Calculated properties

Fr2MgF4 in No. 139, (100) face, film thickness 8.4 Å
functional: GGA-PBEsol
electron affinity χ: 1.23 eV

MgLa2YN in No. 123
functional: r²SCAN
electronic density of states near the Fermi level (within about 0.4 eV): 0.772 states/eV per atom

CrAs2 (chromium diarsenide) in No. 12, (100) face, film thickness 15.3 Å
functional: vdW-DF2
total magnetic moment per atom: 0.12 μB/atom

Ti2RuAu in No. 123, Ti-site Zr (Zr_Ti), 1/16 substitution
functional: SevenNet-l3i5 (machine-learned potential)
energy of substitution: 0.10 eV

BaCu2Si in No. 59, neutral Si self-interstitial (Si_i), 32 atoms per supercell, pure elements as reference
functional: DFT-LDA
remark: doubtful: it includes the strain energy of another functional's geometry
energy of formation: 0.56 eV

SrPtAuSn2 in No. 129
functional: PET-OMAD-S (machine-learned potential)
cell volume per atom: 23.5 Å3/atom

Zr2Ti3V3N4 in No. 6, N-site C (C_N) (next to 2 Ti and 4 V), 1/8 substitution
functional: DFT-LDA
electronic density of states near the Fermi level (within about 0.4 eV): 0.652 states/eV per atom

CsPbIBr2 (cesium lead iodide dibromide) in No. 31
functional: r²SCAN
remark: doubtful
hole effective mass (harmonic mean over directions): 1.914 m_0

LuYO4, film, in (010) orientation,, around 7 Å in thickness, indices relative to the ordered structure's axes, outermost Lu exchanged for La
functional: HSE
calculated minimum direct band gap: 3.967 eV

γ-TaNO, Ta-site Pb (Pb_Ta) (next to 4 N and 2 O), 1/16 substitution
functional: GGA-PBEsol
M_tot per cell: 0.998 Bohr magnetons
largest atomic spin magnetic moment: 0.210 Bohr magnetons

Ag3Sn in No. 139
functional: r2SCAN+D3(BJ)-ATM
formation energy from the elements: 0.03 eV atom⁻¹
observed: Ag3Sn (Pmmn): formation enthalpy = -18.8 kJ/mol (extrapolated from measurements at 327 to 427 K, at 298 K, by electromotive force measurements)

MnFe3Sn2F12 in No. 5
functional: r²SCAN
formation energy from the elements: -2.40 eV atom⁻¹

RhSn4 in No. 142, (001) face, film thickness 5.8 Å
functional: GGA-PBEsol
electronic density of states near the Fermi level (within about 0.2 eV): 0.553 states/eV per atom

MgAu8Al2 in P-1, neutral Al vacancy, 33-atom cell
functional: r²SCAN
mean outward relaxation of the nearest neighbours around the defect: -0.088 angstrom
maximum displacement of a host atom from its unrelaxed position: 0.177 angstrom

CdIn2O4 (cadmium indate) in No. 141, Cd-site Ge (Ge_Cd), 1/4 substitution
functional: HSE
remark: doubtful
calculated largest eigenvalue gap in the neighborhood of the Fermi level: 1.077 eV

La2Rh3Ge in No. 194, neutral vacant Ge site (Va_Ge), 36-atom host supercell
functional: r2SCAN+SOC
electronic density of states near the Fermi level (within about 0.4 eV): 0.602 states/eV per atom